* Zn5BeSe4Br4 (space group Cmm2): G0W0 with spin-orbit coupling theoretical bandgap 3.92 eV
* La<sub>3</sub>CuAs<sub>2</sub>Te<sub>2</sub> (space group Fdd2): HSE06 hybrid DFT theoretical bandgap 0.92 eV
* Sn<sub>3</sub>W<sub>4</sub>S<sub>11</sub> (space group P3): HSE06 hybrid DFT theoretical bandgap 1.74 eV
* Ba3Pb3Ti5GeO18 (space group Cm): HSE06 hybrid DFT theoretical bandgap 3.35 eV
* AcTaO<sub>4</sub> (space group P2<sub>1</sub>/c): r2SCAN meta-GGA theoretical bandgap 3.94 eV
* Na<sub>12</sub>Li<sub>4</sub>In<sub>4</sub>GeTe<sub>12</sub> (space group I23): HSE06 hybrid DFT theoretical bandgap 1.92 eV
* PbCd(BO<sub>3</sub>)<sub>2</sub> (space group R-3): DD-r2SCANH with spin-orbit coupling theoretical bandgap 3.92 eV
* MoGeAs (space group C2/m): HSE06 hybrid DFT theoretical bandgap 0.00 eV
* RbBa<sub>2</sub>Al<sub>5</sub>Si<sub>3</sub>O<sub>16</sub> (space group P1): HSE06 hybrid DFT theoretical bandgap 6.12 eV
* NaGa3SnP4 (space group P3m1): HSE06 hybrid DFT theoretical bandgap 1.35 eV
* Sr<sub>5</sub>CaPb<sub>2</sub>O<sub>8</sub> (space group I-42m): HSE06 hybrid DFT theoretical bandgap 2.45 eV
* Rb<sub>2</sub>PdTeS (space group Imm2): HSE06 hybrid DFT theoretical bandgap 1.63 eV
* ordered In<sub>0.5</sub>Ga<sub>0.5</sub>S (space group P2/m): HSE06 hybrid DFT theoretical bandgap 2.65 eV
* CdAs2 (space group I4122): G0W0 with spin-orbit coupling theoretical bandgap 0.94 eV [observed: band gap = 1.0 eV (tetragonal)]
* CaAl<sub>2</sub> (space group P6/mmm): r2SCAN+rVV10 theoretical bandgap 0.00 eV
* ordered In<sub>0.5</sub>Ga<sub>1.5</sub>O<sub>3</sub> (space group Cm): HSE06 hybrid DFT theoretical bandgap 3.72 eV [observed: In0.5Ga1.5O3 (alloy, monoclinic beta-Ga2O3 type (dominant), C2/m): band gap = 4.55 eV (film)]